{"formula": "Rb3TiF7", "sg": "P4/mbm", "case": "-1.5% uniaxial strain along [100], other dimensions held", "xc": "PET-OMAD-S (machine-learned potential)", "energy relative to the unstrained cell [meV/atom]": 0.395, "uniaxial stress, positive in tension [GPa]": -0.494}
{"formula": "A15 Nb3Al", "sg": "Pm-3n", "case": "-3% biaxial strain in the (001) plane", "xc": "DFT-PBEsol", "density of states within about 0.2 eV of the Fermi level [states/eV per atom]": 1.190, "energy relative to the unstrained cell [meV/atom]": 26.97, "mean in-plane stress, positive in tension [GPa]": -10.25}
{"formula": "TiAl", "sg": "P-6m2", "case": "+1.6% biaxial strain in the (11-20) plane", "xc": "DFT-PBEsol", "density of states within about 0.2 eV of the Fermi level [states/eV per atom]": 1.215, "mean Fermi velocity [10⁵ m/s]": 2.959, "energy relative to the unstrained cell [meV/atom]": 2.971, "mean in-plane stress, positive in tension [GPa]": 2.393}
{"formula": "VSnSe4", "sg": "P-3m1", "case": "-3.6% biaxial strain in the (0001) plane, other dimensions held", "xc": "DFT (LDA)", "remark": "doubtful: the average over energy may be far from the value at the Fermi level itself, and can even change the other way", "density of states within about 0.2 eV of the Fermi level [states/eV per atom]": 0.462}
{"formula": "ordered Ge1.5Si1.5N4", "sg": "R3", "case": "on the lattice of Zr3Si3N8", "xc": "DFT-PBEsol", "remark": "without LO-TO splitting", "top optical phonon [cm⁻¹]": 822}
{"formula": "Mg2SiO4", "sg": "P-3m1", "case": "+2% uniaxial strain along [0001]", "expt.": "unstrained Mg2SiO4 (Pnma): volume = 10.37 Å³/atom (diffraction)", "xc": "rigid-ion Morse (force field)", "volume [Å³ per atom]": 10.9}
{"formula": "HfC", "sg": "P63mc", "case": "-1.5% biaxial strain in the (0001) plane", "xc": "DFT-PBE", "remark": "doubtful", "static permittivity": 20.1}
{"formula": "AlBN2", "sg": "Pmma", "case": "at 1.5 GPa", "xc": "rev-vdW-DF2", "mean electron mass [electron masses]": 0.50}
{"formula": "Pd3NiGe4", "sg": "Pm", "xc": "DFT-PBEsol", "volume [Å³ per atom]": 15.2}
{"formula": "Mg2SSe", "sg": "P3m1", "xc": "DFT-PBEsol", "density [g/cm³]": 2.730, "mean distance to the nearest neighbour [Å]": 2.485, "lattice constant a [Å]": 4.122, "lattice constant c [Å]": 13.20, "mean distance from the Mg site to its 4 nearest neighbours [Å]": 2.509}
{"formula": "SnGe2SiO8", "sg": "Pmmm", "case": "-2% uniaxial strain along [010]", "xc": "rigid-ion Morse (force field)", "energy relative to the unstrained cell [meV/atom]": 4.968, "uniaxial stress, positive in tension [GPa]": -8.314}
{"formula": "Sr2AlNbO6", "sg": "P4/mmm", "xc": "SevenNet-0 (machine-learned potential)", "elastic constant C44 [GPa]": 95.66, "Poisson's ratio (Hill average)": 0.253, "longitudinal speed of sound in a polycrystal [km/s]": 7.534, "transverse speed of sound in a polycrystal [km/s]": 4.331, "elastic Debye temperature [K]": 617.2}
{"formula": "hexagonal close-packed Al", "expt.": "Al (Fm-3m): bulk modulus = 70 GPa", "xc": "PET-OMAD-S (machine-learned potential)", "bulk modulus [GPa]": 78}
{"formula": "B4NP3", "sg": "Pmm2", "xc": "DFT-PBEsol", "energy of formation [eV per atom]": -0.38}
{"formula": "ordered In0.75Ga0.25Se", "sg": "I-42m", "case": "+1.5% uniaxial strain along [001]", "xc": "TPSS", "energy relative to the unstrained cell [meV/atom]": 1.107, "uniaxial stress, positive in tension [GPa]": 1.019}
{"formula": "fluorite-type PtAl2", "xc": "DFT-PBEsol", "elastic constant C44 [GPa]": 46.21}